(010)-oriented GeSi2N4 surface in P21/m, slab thickness = 7.5 Å / HSE06@PBE / calculated band gap 2.18 eV
KNa5S6 in Amm2 / DFT-LDA / calculated widest gap near the Fermi level 0.641 eV / calculated gap between filled and empty levels 0.641 eV
(10-11)-oriented Sn4As3 surface in R-3m, slab thickness = 7.2 Å / GGA-PBE / surface energy 0.44 J/m2
(101)-oriented ZnIn2 surface in I4/mcm, slab thickness = 8.6 Å / DFT-LDA / work function 4.22 eV
(010)-oriented PtNiCu2 surface in C2/m, slab thickness = 6.6 Å / optB88-vdW / net moment 0.10 μB/atom
HfTiC2 in P4/mmm / r²SCAN / density of states within about 0.4 eV of the Fermi level 0.132 states/eV per atom
ZrNiSi2 in Pmn21 / DFT-LDA / density of states within about 0.2 eV of the Fermi level 0.275 states/eV per atom
thallium lead iodide in Cmcm / HSE / calculated band gap 2.91 eV; vs experimental value: band gap 2.23 eV (powder, 295 K, diffuse reflectance)
AlB2 in P6/mmm, (11-20) surface, 9.0 Å film / GGA-PBEsol / density of states within about 0.2 eV of the Fermi level 0.176 states/eV per atom
Ge2Si in C2/m, neutral Ge vacancy (V_{Ge}) (site 3 of 4), 36-atom supercell, Si-rich conditions / PET-OMat-S (machine-learned potential) / defect formation energy 2.52 eV
(100)-oriented BaPtSi3 surface in I4mm, slab thickness = 8.8 Å / GGA-PBE / work function 3.67 eV
AgCuIn4 in I422 / GGA-PBEsol / volume 20.3 Å³/atom
Ta3Nb in Fm-3m / PET-OMAD-S (machine-learned potential) / shear modulus (Hill average) 22.97 GPa / Young's modulus (Hill average) 65.93 GPa / highest zone-centre vibration of the computed cell 183.2 cm⁻¹ / energy of mixing from Ta and Nb in the Im-3m structure 3.872 meV/atom
(110)-oriented BaHg surface in Pm-3m, slab thickness = 17.3 Å / MACE-MPA-0 (machine-learned potential) / surface energy 0.32 J/m2
ScInSi2O7 in C2 / GGA-PBEsol / bulk modulus 164 GPa
HfSnO4 in Cmmm, (010) surface, 3.5 Å film / GGA-PBE / calculated band gap 0.00 eV